{"formula": "Pb₂Cd₂SeSTe₂", "sg": "Pm, No. 6", "xc": "N12", "calculated minimum vertical band gap [eV]": 0.368}
{"formula": "WMoS₃Se", "sg": "P3m1, No. 156", "xc": "LDA", "calculated minimum vertical band gap [eV]": 1.213}
{"formula": "Cu₂ZnSiS₄", "sg": "Pc, No. 7", "xc": "LDA", "calculated minimum vertical band gap [eV]": 1.739, "experimental value": "Cu2ZnSiS4 (wurtz-stannite, Pmn21): smallest direct gap = 3.39 eV (single crystal, E perpendicular to c, extrapolated to 0 K, piezoreflectance)"}
{"formula": "CGe₂Si₅", "sg": "I-42m, No. 121", "case": "+1.5% [110]/[001] shear strain", "xc": "GFN1-xTB (tight binding)", "calculated minimum vertical band gap [eV]": 0.571}
{"formula": "ordered Mg₀.₅Hg₀.₅Se", "sg": "I-42d, No. 122", "case": "-2% [001] uniaxial strain", "xc": "DD-r2SCANH", "calculated minimum vertical band gap [eV]": 1.968}
{"formula": "MgWO4", "sg": "Cmcm", "xc": "TASK", "calculated minimum vertical band gap [eV]": 5.758, "experimental value": "MgWO4 (P2/c): optical gap = 4.17 eV (at an unstated temperature, by ultraviolet–visible spectroscopy, on a sample made by solid-state reaction)"}
{"formula": "Li₃TaO₄", "sg": "C2/m, No. 12", "case": "(001) biaxial strain, ε = +2%", "xc": "DSH", "calculated minimum vertical band gap [eV]": 5.825, "experimental value": "unstrained Li3TaO4 (alloy, Fm-3m): smallest direct gap = 4.95 eV (diffuse reflectance)"}
{"formula": "ordered Sc₀.₅Al₀.₅N", "sg": "P3m1, No. 156", "xc": "HSE06", "calculated minimum vertical band gap [eV]": 4.437}
{"formula": "S", "sg": "C222₁, No. 20", "xc": "HSE06+D3", "calculated minimum vertical band gap [eV]": 2.958}
{"formula": "Mg₆S₂Te₃Se", "sg": "Cm, No. 8", "xc": "B3LYP", "calculated minimum vertical band gap [eV]": 2.860}
{"formula": "ordered Ge₀.₅Si₀.₅C", "sg": "R3m, No. 160", "case": "at a pressure of 10 GPa", "xc": "PBEsol", "remark": "doubtful: the gap is so narrow that the bands may be crossed or inverted", "calculated minimum vertical band gap [eV]": 1.890}
{"formula": "CdIn₂S₄", "sg": "I-42m, No. 121", "case": "+1.5% [001]/[100] shear strain", "xc": "PBEsol", "calculated minimum vertical band gap [eV]": 1.261, "experimental value": "unstrained CdIn2S4 (Fd-3m): smallest direct gap = 2.5 eV (300 K, reflectivity)"}
{"formula": "scheelite ScVO₄", "case": "under biaxial strain of +1.5% in the (001) plane, other dimensions fixed", "xc": "evGW0@r2SCAN", "calculated minimum vertical band gap [eV]": 4.540, "experimental value": "unstrained ScVO4 (I41/amd): optical gap = 3.49 eV (77 K, lowest band of the luminescence excitation spectrum)"}
{"formula": "Sc3Ga2N5", "sg": "R-3m", "xc": "optB88-vdW", "calculated minimum vertical band gap [eV]": 1.611}
{"formula": "ordered Mg₀.₇₅Zn₀.₂₅O", "sg": "P4/nmm, No. 129", "xc": "HSE06", "calculated minimum vertical band gap [eV]": 5.309}
{"formula": "Cd₃Zn₃S₅Se", "sg": "P3m1, No. 156", "case": "keeping the Mg₃Zn₃S₅Se lattice", "xc": "B1WC", "calculated minimum vertical band gap [eV]": 2.362}
{"formula": "Zr₄Fe₂Ni₂Bi₃Sb", "sg": "C2, No. 5", "xc": "r2SCAN-L", "calculated minimum vertical band gap [eV]": 1.100}
{"formula": "Al₃PAs₂", "sg": "P6₃mc, No. 186", "case": "uniaxially strained by -3% along [1-100], zero transverse strain", "xc": "PBEsol", "calculated minimum vertical band gap [eV]": 1.851}
{"formula": "InAl3P3As", "sg": "Pmm2", "case": "-0.75% biaxial strain in the (001) plane", "xc": "LDA", "calculated minimum vertical band gap [eV]": 1.468}
{"formula": "post-perovskite MgGeO₃", "sg": "Cmcm, No. 63", "case": "+1.5% [010] uniaxial strain", "xc": "PBEsol", "calculated minimum vertical band gap [eV]": 2.708, "experimental value": "unstrained MgGeO3 (Pbca): optical gap = 5.68 eV (polycrystal, 295 K, diffuse reflectance)"}
{"formula": "SnGe₂SiTe₈", "sg": "P-4, No. 81", "xc": "sX-LDA", "calculated minimum vertical band gap [eV]": 0.368}
{"formula": "Ag₂TeI₆", "sg": "R-3, No. 148", "xc": "LDA+SOC", "calculated minimum vertical band gap [eV]": 0.893}
{"formula": "Ca₂AgInS₄", "sg": "Cm, No. 8", "xc": "HSE06", "calculated minimum vertical band gap [eV]": 1.747}
{"formula": "Ba3SrHf4O12", "sg": "Amm2", "case": "+1.2% biaxial strain in the (001) plane", "xc": "PBEsol", "calculated minimum vertical band gap [eV]": 3.705}